Simulation summary

PtS2 (platinum(IV) sulfide) (space group #164)
functional: PET-OMat-S+D3(BJ) (machine-learned potential)
volume per atom: 17.3 Å³/atom
experiment: volume = 18.26 Å³/atom (diffraction)

ordered LiI0.5Cl0.5 (space group #123)
functional: PBE
volume per atom: 22.7 Å³/atom